First-principles data

DFT (PBEsol) gives PtPdZn2 (Pmmm) (-1% biaxial strain in the (001) plane) a distance from platinum to the furthest atom in its first coordination sphere of 2.874 Å and a (001) out-of-plane strain of 0.933 %.
DFT (PBE) gives LiPb (Fd-3m) a D_calc of 6.904 g/cm³, a mean nearest-neighbour (NN) spacing of 3.222 Å, a lattice parameter a of 7.441 Å and an avg. NN distance at the Pb site (8 neighbors) of 3.222 Å.
DFT (PBE) predicts that Sn₂ZnS₃ (P-3m1, No. 164) (remark: without LO-TO splitting) has a maximum zone-center phonon frequency (no LO-TO splitting) of 240 cm-1.
DFT (PBEsol) predicts that TaWCrC (P-3m1, No. 164) (+2.4% uniaxial strain along [0001], other dimensions held) has a density of states N(E) averaged over approximately EF ± 0.2 eV of 0.867 states/eV per atom.
r2SCAN+rVV10 predicts that CaSnO₂ (P4mm, No. 99) has an average electron effective mass of 0.32 m_0.
DFT (PBEsol) predicts that Cr₂SbTe (P-6m2, No. 187) has a net magnetic moment μ of 1.51 Bohr magnetons per atom.
PET-OMAD-S (machine-learned potential) gives ordered CdS₀.₅Se₀.₅ (Cm, No. 8) a volume of 26.4 Å³/atom.
DFT-LDA predicts that CuFeSeTe (Pmm2, No. 25) (remark: doubtful) has a density of states N(E) averaged over approximately EF ± 0.4 eV of 0.406 states/eV per atom.
DFT (PBEsol) predicts that ordered Si₀.₅Ge₀.₅O₂ (P2₁, No. 4) has a lattice parameter a of 4.982 Å, a b lattice parameter of 8.435 Å, a lattice parameter c of 5.103 Å, a D_calc of 2.921 g/cm³ and a mean nearest-neighbour (NN) spacing of 1.640 Å.
DFT (PBE) predicts that TaP (tantalum monophosphide) (P-6m2, No. 187) has a density of states N(E) averaged over approximately EF ± 0.2 eV of 0.152 states/eV per atom and an average electron speed at the Fermi level of 4.093 10⁵ m/s.
PET-OMat-S (machine-learned potential) gives ordered Ta₀.₅Nb₀.₅ (P4/nmm, No. 129) (P4/nmm order with 25% unlike pairs) a ΔEf of 0.00 eV/atom.
MACE-MPA-0 (machine-learned potential) gives HfZrCrN₃ (P3m1, No. 156) a bulk modulus of 231 GPa.
In the lab, LaAlO3 (perovskite) shows a band gap of 5.6 eV (d-state bandgap). GW (G₀W₀@PBE) gives cubic lanthanum aluminum oxide a theoretical Eg of 4.68 eV.
DFT (PBEsol) predicts that B3PSb2 (P3m1) has a ΔEf of 0.23 eV/atom.
SevenNet-0 (machine-learned potential) gives MgZn₅Te₆ (R3, No. 146) a ΔEf of -0.56 eV/atom.
SevenNet-l3i5 (machine-learned potential) predicts that AuCuHg₂Si₂ (F222, No. 22) (at 15 GPa) has a volume of 16.5 Å³/atom.
As measured, SrTe (Fm-3m) has a smallest direct gap of 3.6 eV (optical spectroscopy). DFT (PBEsol) gives rock-salt strontium monotelluride a theoretical Eg^dir of 2.331 eV.
MACE-MPA-0 (machine-learned potential) gives wurtzite germanium carbide a volume of 12.4 Å³/atom.
DFT (PBEsol) predicts that Sr₃HfTiO₇ (I4mm, No. 107) (+2% biaxial strain in the (110) plane) has a harmonic mean of the directional hole effective masses of 1.439 m_0, an E(ε) − E(0) of 8.772 meV atom⁻¹ and an average of the two in-plane principal stresses (tension taken as positive) of 5.184 GPa.
DFT (PBE) gives ordered Ta₀.₂Nb₀.₈P (R-3m, No. 166) a ΔEf of -0.60 eV/atom.
DFT (PBE) predicts that TaTi₃Si₄ (Pmmm, No. 47) has a density of states N(E) averaged over approximately EF ± 0.2 eV of 0.614 states/eV per atom.
PBE0@PBE gives Pb₂TeSeO₆ (Pm, No. 6) (on the lattice of Ba2TeSeO6) a theoretical Eg of 4.34 eV.
DFT (PBEsol) gives CdHgZr2S6 (R32) (+1.6% biaxial strain in the (0001) plane, other dimensions held) an E(ε) − E(0) of 7.620 meV atom⁻¹ and an average of the two in-plane principal stresses (tension taken as positive) of 3.484 GPa.
DFT (PBEsol) gives ordered Sn₀.₅Ge₀.₅ (I-4m2, No. 119) (remark: without LO-TO splitting) a maximum zone-center phonon frequency (no LO-TO splitting) of 238 cm-1.